Simulation summary

compound & symmetry & method & remark & atomic volume [Å³ per atom] & expt. \\
\hline
Co2C & Pnnm & DFT-LDA & - & 8.6 & volume = 9.38 Å³/atom (diffraction) \\
Pb$_2$Si$_4$C$_3$Ge$_3$ & Cm & PET-OMat-S (machine-learned potential) & - & 19.3 & - \\
bulk Janus 3R-MoSSe & - & SevenNet-l3i5+D3(BJ) (machine-learned potential) & - & 18.3 & - \\
ordered NiGe$_{0.5}$Si$_{0.5}$ & Pmc2$_1$ & DFT (PBEsol) & - & 12.5 & - \\
B2 iron rhodium & Pm$\bar{3}$m & DFT (PBEsol) & - & 13.0 & volume = 13.41 Å³/atom (diffraction) \\
AgAl & R$\bar{3}$m & PET-OMAD-S (machine-learned potential) & - & 16.1 & - \\
Na$_5$InSe$_2$S$_2$ & P2$_1$ & MACE-MPA-0 (machine-learned potential) & - & 25.8 & - \\
Cu$_3$Al & P2$_1$/m & DFT (PBEsol) & - & 12.1 & - \\
Hf$_2$NbTa$_2$C$_5$ & Imm2 & DFT (PBEsol) & - & 11.5 & - \\
Hg4SeTe3 & Cm & DFT (PBE) & - & 35.4 & - \\
Fe$_3$NiSbAs$_7$ & Pm & PET-OMat-S (machine-learned potential) & - & 16.2 & - \\
Hf$_2$ZrS$_2$Se$_4$ & Cm & rVV10 & - & 24.9 & - \\
CrB-type calcium monosilicide & - & DFT (PBEsol) & - & 23.1 & volume = 24.22 Å³/atom (diffraction) \\
TaNbTe$_4$Se$_4$ & P2 & r2SCAN meta-GGA & - & 26.6 & - \\
ordered PbS$_{0.75}$Se$_{0.25}$ & R$\bar{3}$m & DFT (PBEsol) & - & 26.3 & - \\
ordered SnS$_{1.25}$Se$_{0.75}$ & Pm & MACE-MPA-0+D3(BJ) (machine-learned potential) & - & 23.4 & - \\
Cu$_5$SbAsO$_{10}$ & P1 & DFT (PBEsol) & doubtful & 11.8 & - \\
Mg$_3$Sb$_2$P$_4$ & P$\bar{4}$3m & r2SCAN meta-GGA & - & 25.6 & - \\
TiWCN & P3m1 & DFT (PBE) & - & 10.3 & - \\
Bi$_2$SbAsSeTe$_5$ & Pm & PET-MAD-S 1.6+D3(BJ) (machine-learned potential) & - & 31.8 & - \\
Nb$_3$W$_5$ & Im$\bar{3}$m & AM05 & - & 16.2 & - \\
paraelectric lithium niobate & - & WC & - & 10.7 & volume = 10.29 Å³/atom (diffraction) \\
cubic aluminum arsenide & - & DFT (PBE) & - & 23.6 & volume = 22.67 Å³/atom (diffraction) \\
zinc-blende beryllium selenide & F$\bar{4}$3m & BLYP & - & 18.0 & - \\
La$_2$Au$_6$SnSiAl$_2$ & C2/m & PET-OMAD-S (machine-learned potential) & - & 19.9 & - \\
Zr4CN & Cmmm & SevenNet-l3i5 (machine-learned potential) & - & 16.8 & - \\
PtPd$_2$NiSiGe$_3$ & Pm & DFT (PBE) & - & 15.8 & - \\
A15 Nb3Ga & Pm-3n & DFT-LDA & - & 16.5 & volume = 17.21 Å³/atom (diffraction) \\
AgCuS & Cmcm & PET-MAD-S 1.6 (machine-learned potential) & - & 18.1 & volume = 18.00 Å³/atom (diffraction) \\
V$_2$CSi & R$\bar{3}$m & r2SCAN meta-GGA & - & 11.4 & - \\
PbSb2O6-type CaSb2O6 & P-31m & DFT (PBEsol) & - & 13.4 & volume = 13.27 Å³/atom (294 K, diffraction) \\
NaCu$_4$S$_2$O$_2$ & P3m1 & MACE-MPA-0 (machine-learned potential) & - & 14.4 & - \\